r2SCAN run on monoclinic GeN2Sr in P21/c finished: cell volume per atom = 15.2 A^3/atom
r2SCAN run on LiSi6N4 in Cc finished: cell volume per atom = 13.0 A^3/atom
r2SCAN+D4 run on triclinic Li4Ge(C6H4O2N)(C6H4O3N)3·4H2O in P1 finished: cell volume per atom = 9.8 A^3/atom
r2SCAN run on tetragonal AlCuP4Si2 in I-4 finished: cell volume per atom = 18.4 A^3/atom
r2SCAN run on trigonal B28In9N37 in P3 finished: cell volume per atom = 11.2 A^3/atom
r2SCAN run on tetragonal C2NTi3 in P4/nmm finished: cell volume per atom = 9.9 A^3/atom
HSE06 run on triclinic Ga7O28SbTi8 in P1 finished: cell volume per atom = 12.9 A^3/atom
r2SCAN+rVV10 run on C3HB2N2 in P-3m1 finished: cell volume per atom = 7.4 A^3/atom
r2SCAN+rVV10 run on Ca3Pb2SnTe6 in C2/m finished: cell volume per atom = 33.1 A^3/atom
r2SCAN+U run on Zn2Mn3O8 in P4332 finished: cell volume per atom = 10.5 A^3/atom
r2SCAN run on trigonal BiC2GaZr3 in P3m1 finished: cell volume per atom = 17.8 A^3/atom
r2SCAN run on LiIrSi2O6 in C2/c finished: cell volume per atom = 10.6 A^3/atom
r2SCAN run on orthorhombic IrOs3Sc2TaZr in Pmm2 finished: cell volume per atom = 16.6 A^3/atom
PBEsol run on trigonal B4Cd2Ti3 in P-3m1 finished: cell volume per atom = 12.0 A^3/atom
r2SCAN+D4 run on rhombohedral B10C10Li9 in R-3m finished: cell volume per atom = 7.6 A^3/atom
HSEsol run on tetragonal CdMgP4Sn2 in I-4 finished: cell volume per atom = 24.6 A^3/atom
r2SCAN run on trigonal Al2Nb6O11 in P-3m1 finished: cell volume per atom = 11.7 A^3/atom
r2SCANh run on Sr2SnGe3(PO4)6 in Cm finished: cell volume per atom = 12.2 A^3/atom
r2SCAN+rVV10 run on Hg2In8SnSe3S13 in R3m finished: cell volume per atom = 23.7 A^3/atom
r2SCAN run on rhombohedral COTi2 in R-3m finished: cell volume per atom = 10.0 A^3/atom
r2SCAN+rVV10 run on CsLiCdGeP4 in I-4 finished: cell volume per atom = 25.8 A^3/atom
r2SCAN+rVV10 run on orthorhombic Ba3NiP2 in Pnma finished: cell volume per atom = 28.1 A^3/atom
r2SCAN+rVV10 run on orthorhombic Cd3Cu2GeS10Zn4 in Pmm2 finished: cell volume per atom = 20.5 A^3/atom
r2SCAN run on B2 InPd finished: cell volume per atom = 17.4 A^3/atom
r2SCAN run on tetragonal FeOs3Si4Y2 in P-4m2 finished: cell volume per atom = 16.4 A^3/atom
r2SCAN run on rhombohedral gallium(II) sulfide (GaS) in R3m finished: cell volume per atom = 22.6 A^3/atom [experiment: GaS (P63/mmc): volume 21.57 Å³/atom (diffraction)]
r2SCAN run on Ta7Mo5Os4 in P-43m finished: cell volume per atom = 16.1 A^3/atom
PBE0 run on triclinic FeO48PSi22 in P1 finished: cell volume per atom = 13.2 A^3/atom
HSE06 run on Gd2Ge2O7 in P41212 finished: cell volume per atom = 13.6 A^3/atom [experiment: Gd2Ge2O7 (P1): volume 13.02 Å³/atom (diffraction)]
r2SCAN run on NaPt2Cu3 in P6/mmm finished: cell volume per atom = 15.4 A^3/atom
r2SCAN run on Hf7O13(CO3) in P21 finished: cell volume per atom = 11.4 A^3/atom
r2SCAN run on trigonal Be2C2Hf in P-3m1 finished: cell volume per atom = 9.2 A^3/atom